DFT results

## VIrSi2 (space group #26), -3% biaxial strain in the (001) plane
DFT-PBEsol results
atomic volume: 13.0 Å3/atom

## TiPtSi (space group #216)
DFT-r2SCAN results
remark: without LO-TO splitting
ω_max(Γ): 294 1/cm

## tetragonal BaTiO3 (space group P4mm)
DFT-PBE results
a: 3.996 Å
unit cell dimension c: 4.227 Å
calculated density: 5.735 g/cc
avg. NN distance rNN: 2.093 Å
min. Ba–1NN distance: 2.820 Å
longest Ba bond length in the first coordination shell: 3.000 Å
lab value: a = 4, c = 4.03 Å (tetragonal perovskite (E2_1)), density 6.08 g/cm³ (tetragonal, 293 K)

## Ge2Bi2Te5 (space group #8)
vdW-DF results
atomic volume: 36.7 Å3/atom

## zinc-blende ZnS (space group #216)
DFT-PBE results
calculated density: 4.010 g/cc
avg. NN distance rNN: 2.358 Å
a: 5.445 Å
average distance from the S site to its 4 nearest neighbors: 2.358 Å
lab value: density 4.087 g/cm³ (cubic, 298 K), a = 5.42 Å (β)

## Ga7P4As3 (space group #146), +1% biaxial strain in the (0001) plane, other dimensions held
PET-MAD-S 1.6 (machine-learned potential) results
ΔE vs. the undeformed cell: 2.424 meV/atom
mean in-plane normal stress in the tension-positive convention: 1.748 GPa

## ordered Al0.4Sc0.6N (space group #71)
DFT-PBEsol results
atomic volume: 10.1 Å3/atom

## MnRh2Sn (space group Fm-3m), on the lattice of MnRh2Ge
DFT-PBEsol results
remark: without LO-TO splitting
ω_max(Γ): 266 1/cm

## CoPt2NiSi4 (space group #6)
MACE-MPA-0 (machine-learned potential) results
lowest zone-center optical phonon frequency (negative if imaginary): 87.67 1/cm

## ZnGeO2 (space group #36)
HSE06@PBE results
calculated bandgap: 2.38 eV

## Ni (space group #225)
DFT-PBE results
C12: 158.7 GPa
C44: 129.8 GPa
highest spin moment of any atom: 0.627 μ_B
polycrystalline shear wave velocity: 3.235 km/s
Debye temperature ΘD from the average sound velocity: 485.3 K
lab value: C12 147 GPa (fcc, single crystal), C44 124.7 GPa (single crystal, 293 K, adiabatic), ordered moment 0.6 μB (for Ni, reduced to saturation at 0 K), transverse speed of sound 3.016 km/s (298 K, quasi-isotropic), Debye temperature 390 K (fcc)

## Co2IrNiAs2 (space group #189), +2% biaxial strain in the (0001) plane, other dimensions held
DFT-PBE results
electronic density of states near the Fermi level (within about 0.4 eV): 0.911 states/eV per atom
near-EF spin polarization: -48.66 %
highest spin moment of any atom: 0.609 μ_B
ΔE vs. the undeformed cell: 12.98 meV/atom
mean in-plane normal stress in the tension-positive convention: 7.626 GPa